According to PET-OMat-S (machine-learned potential), Hf2PdPtGeSi in Pmm2 has a formation energy of -0.85 eV per atom.
According to r2SCAN+rVV10, HfZrMoN3 in P3m1 (remark: doubtful: it includes the strain energy of another functional's geometry) has a formation energy of -1.40 eV per atom.
At the PET-OMAD-S (machine-learned potential) level, Hf4Nb2CN5 in P-3m1 shows a formation energy of -1.54 eV per atom.
At the PET-MAD-S 1.6 (machine-learned potential) level, CsTlHBr in P4mm shows a formation energy of -0.75 eV per atom.
According to DFT (PBE), TiZr2VSi4 in Pmm2 has a formation energy of -0.44 eV per atom.
At the MACE-MPA-0 (machine-learned potential) level, Sb2AlP3 in P-6m2 shows a formation energy of 0.12 eV per atom.
In the lab, SrF2 (Fm-3m) shows a formation enthalpy of -4.198 eV/atom (298 K). At the PET-MAD-S 1.6+D3(BJ) (machine-learned potential) level, cubic SrF2 in Fm-3m shows a formation energy of -4.32 eV per atom.
According to BLYP, YNi2Si2 in I4/mmm (remark: doubtful: it includes the strain energy of another functional's geometry) has a formation energy of -0.69 eV per atom.
Experimentally, Si3N4 (phase not stated) has a formation enthalpy of -787.8 kJ/mol, or -1.166 eV/atom (298.15 K). At the PBEsol+D3 level, willemite-II Si3N4 in I-43d shows a formation energy of -1.36 eV per atom.
At the DFT (PBEsol) level, ordered Sn0.75Ge0.25O2 in Immm (remark: doubtful: it includes the strain energy of another functional's geometry) shows a formation energy of -1.72 eV per atom.
At the DFT (LDA) level, RbTlF4 in P4/mbm shows a formation energy of -2.28 eV per atom.
At the MACE-MPA-0 (machine-learned potential) level, Ba2ZrTiO6 in Fm-3m shows a formation energy of -3.30 eV per atom.
At the MACE-MPA-0 (machine-learned potential) level, MoReS4 in P-6m2 (remark: doubtful: it includes the strain energy of another functional's geometry) shows a formation energy of -0.59 eV per atom.
According to SevenNet-0 (machine-learned potential), spinel CdIn2O4 in Fd-3m has a formation energy of -1.49 eV per atom.
According to DFT (LDA), ScAgC2 in P4/nmm (remark: doubtful: it includes the strain energy of another functional's geometry) has a formation energy of 0.18 eV per atom.
At the DFT (PBE) level, half-Heusler ScAuSn in F-43m shows a formation energy of -0.77 eV per atom.
At the PET-OMat-S (machine-learned potential) level, Ti2NbMoSi8 in Pmm2 shows a formation energy of -0.42 eV per atom.
At the DFT (PBE) level, InGa4As5 in R3m shows a formation energy of -0.31 eV per atom.
At the SevenNet-l3i5 (machine-learned potential) level, a two-dimensional crystal of Ta3SnS8 shows a formation energy of -0.83 eV per atom.
At the DFT (LDA) level, SbGaNAs in R3m shows a formation energy of 0.04 eV per atom.
At the DFT (LDA) level, Ca3Pb3Nb4S16 in C2/m (remark: doubtful: it includes the strain energy of another functional's geometry) shows a formation energy of -1.04 eV per atom.
According to revTPSS, TaMo in Pm-3m has a formation energy of -0.19 eV per atom.
At the PET-OMat-S (machine-learned potential) level, Ti2Cd in I4/mmm shows a formation energy of -0.09 eV per atom.
At the DFT (PBE) level, YFe2 in Fd-3m (remark: doubtful: it includes the strain energy of another functional's geometry) shows a formation energy of -0.02 eV per atom.
At the SevenNet-l3i5 (machine-learned potential) level, ordered ZnS0.75Se0.25 in P3m1 shows a formation energy of -0.78 eV per atom.
At the PET-OMAD-S (machine-learned potential) level, B4Sb3P in P-43m shows a formation energy of 0.24 eV per atom.
According to PET-MAD-S 1.6 (machine-learned potential), VMoN2 in P3m1 (ordered P3m1 structure with 19% unlike-atom pairs) has a formation energy of -0.92 eV per atom.
According to SevenNet-l3i5 (machine-learned potential), ordered Mg0.5Hg0.5F2 in Cmmm has a formation energy of -2.46 eV per atom.
According to DFT (PBE), LaAu3SiAl in P2/m has a formation energy of -0.55 eV per atom.
At the PET-MAD-S 1.6 (machine-learned potential) level, In2AlN3 in P3m1 shows a formation energy of -0.51 eV per atom.
In the lab, Nb3Al (Pm-3n) shows a formation enthalpy of -77 kJ/mol (powder, 298 K, Knudsen effusion vapour pressure). According to DFT (PBEsol), A15 triniobium aluminide has a formation energy of -0.19 eV per atom.
According to DFT (PBEsol), HfW2TiSi8 in Amm2 has a formation energy of -0.32 eV per atom.